DFT results

| Formula | Symmetry | Case | Method | Remark | Result | observed |
|---|---|---|---|---|---|---|
| SrTi₂ZrO₆ | P4/mmm, tetragonal | - | PBE | doubtful | max. atomic spin moment m_s 0.178 μ_B | - |
| WRuP₂Cl₂ | P6̄m2, hexagonal | - | PBEsol | - | density of states within about 0.2 eV of the Fermi energy 0.462 states/eV per atom | - |
| GaAlBi2 | P3m1 | - | SCAN | - | density of states within about 0.2 eV of the Fermi energy 0.033 states/eV per atom | - |
| Pd3Au3Sn2 | R3m | - | PBE | - | E_form -0.23 eV atom⁻¹ | - |
| Sc₃GaP₄ | Cm, monoclinic | - | PBEsol | - | bulk modulus K 69 GPa | - |
| TaTiAl₂ | I4/mmm, tetragonal | - | PBE | - | density of states within about 0.2 eV of the Fermi energy 0.637 states/eV per atom; ⟨v_F⟩ 3.881 10⁵ m/s | - |
| rutile SnO₂ | - | +1.6% biaxial strain in the (001) plane | GW (G₀W₀@LDA) | - | theoretical smallest valence-to-conduction band gap at the same k-point 2.508 eV | SnO2 (P42/mnm): band gap = 3.7 eV (n-type) |
| YRu₂P₂ | I4/mmm, tetragonal | +2% uniaxial strain along [001] | r2SCAN | - | lattice parameter a 4.017 angstrom; c-axis length 9.762 angstrom; theoretical density 7.441 g cm⁻³; ⟨d_NN⟩ 2.490 angstrom; shortest Ru–neighbor distance in the first coordination shell 2.336 angstrom; largest Ru–ligand distance in the first coordination shell 2.336 angstrom | - |
| layered perovskite KLaTiO₄ | - | -0.8% biaxial strain in the (001) plane | PBEsol | - | theoretical smallest valence-to-conduction band gap at the same k-point 2.545 eV | unstrained KLaTiO4 (P4/nmm): band gap = 4.09 eV (powder) |
| Na2MgMn3O8 | R-3m | - | LDA | - | net spin moment 0.64 μB per atom | - |
| MnAlF5 | Cmcm | spins alternating (001) planes | LDA | - | net spin moment 0.00 μB per atom | - |
| SnSi₂C₃ | Cm, monoclinic | -0.75% biaxial strain in the (001) plane | PBE | - | directionally averaged hole effective mass (harmonic mean) 0.458 m0; E(ε) − E(0) 1.918 meV/atom; half-trace of the in-plane stress tensor (compression negative) -3.376 GPa | - |
| Pb₂SnTiO₆ | R3m, rhombohedral | - | r2SCAN | - | directionally averaged hole effective mass (harmonic mean) 0.748 m0 | - |
| ordered KTa₀.₅Nb₀.₅O₃ | P4/mmm, tetragonal | - | PET-MAD-S 1.6+D3(BJ) (machine-learned potential) | - | cell volume per atom 12.7 Å³ per atom | - |
| cubic vacancy-ordered double perovskite Rb₂SnI₆ | - | +2.4% biaxial strain in the (001) plane | mBJ | - | theoretical smallest valence-to-conduction band gap at the same k-point 0.804 eV | - |
| ordered Ga₀.₅Al₁.₅BN₃ | P3m1, trigonal | - | PET-MAD-S 1.6 (machine-learned potential) | - | stiffness matrix element C44 119.3 GPa; isotropic Poisson ratio (VRH) 0.285; H_V (empirical estimate) 17.75 GPa; v_L (polycrystal) 10.00 km/s; speed of sound (shear waves, polycrystal) 5.483 km/s; θ_D from the mean sound velocity 872.6 K | - |
| Mg2TiGeO6 | R3 | - | B3LYP+D3(BJ) | - | theoretical E_gap 5.11 eV | - |
| Na₂MnGeO₅ | P4/nmm, tetragonal | - | r2SCAN | - | net spin moment 0.00 μB per atom | - |
| Rb₄GaNbF₁₂ | P3̄m1, trigonal | - | PBEsol | - | E_form -2.96 eV atom⁻¹ | - |
| Sr2RuNbO6 | I4/m | -4.5% biaxial strain in the (001) plane | PBE | - | lattice parameter a 5.391 angstrom; c-axis length 8.358 angstrom; theoretical density 6.360 g cm⁻³; ⟨d_NN⟩ 2.092 angstrom; shortest Nb–neighbor distance in the first coordination shell 1.936 angstrom; largest Nb–ligand distance in the first coordination shell 2.067 angstrom | - |
| LaYCr₂O₆ | R3, rhombohedral | -1% uniaxial strain along [0001] | MACE-MPA-0 (machine-learned potential) | - | E(ε) − E(0) 0.631 meV/atom; uniaxial tensile stress (negative in compression) -1.704 GPa | - |
| WZ InP | - | - | PBE | - | theoretical E_gap 0.50 eV | InP (P63mc): band gap = 1.42 eV (nanostructure, 300 K, photoluminescence) |
| Al2AsSb | P3m1 | -3% biaxial strain in the (0001) plane | r2SCAN | - | relative change in the (0001) interplanar spacing 1.357 % | - |
| Ge5Si3 | Pmm2 | - | PBEsol | - | E_form 0.01 eV atom⁻¹ | - |